- SrCaRu2O6 (I-42m): PET-OMat-S (machine-learned potential) volume 12.1 Å³/atom
- tetragonal BaTiO3 (P4mm), -1% uniaxial strain along [100]: PBEsol volume 12.6 Å³/atom [experiment: unstrained BaTiO3 (P4mm): volume 12.86 Å³/atom (diffraction)]
- CuGaW2O8 (C2/c): r2SCAN volume 10.8 Å³/atom
- rock-salt SnSe (Fm-3m): CHGNet 0.3.0 (machine-learned potential) volume 27.8 Å³/atom [experiment: volume 27.27 Å³/atom (diffraction)]
- hexagonal CdIn2HfO6 (P-6m2): r2SCAN volume 13.8 Å³/atom
- rhombohedral Ti2CN (R-3m): PET-MAD-S 1.6 (machine-learned potential) volume 9.9 Å³/atom
- monoclinic Ag2MnV2F14 (C2/m): PBE+U volume 14.0 Å³/atom
- orthorhombic Ru3Ni (Immm), at a pressure of 1.5 GPa: vdW-DF-cx volume 12.9 Å³/atom
- YFeO3 (R-3c): MACE-MPA-0 (machine-learned potential) volume 11.8 Å³/atom [experiment: YFeO3 (Pnma): volume 11.19 Å³/atom (diffraction)]
- tetragonal vanadium pentoxide (V2O5) (I4/mmm), at a pressure of 10 GPa: PBE volume 14.5 Å³/atom [experiment: V2O5 (Pmmn) at ambient pressure: volume 12.80 Å³/atom (292 K, diffraction)]
- beta-tin nitride: PET-MAD-S 1.6 (machine-learned potential) volume 16.8 Å³/atom
- tetragonal CdZnO2 (P-4m2): PET-OMat-S (machine-learned potential) volume 14.5 Å³/atom
- orthorhombic Sr2BiNbO6 (Amm2): r2SCAN volume 23.0 Å³/atom
- cubic Cd3Zn (Pm-3m): PBE volume 20.5 Å³/atom
- monoclinic Ti3VO8 (Cm), +1% biaxial strain parallel to (001): PBEsol volume 11.8 Å³/atom
- orthorhombic HoMnSi (Pnma): PBE volume 18.1 Å³/atom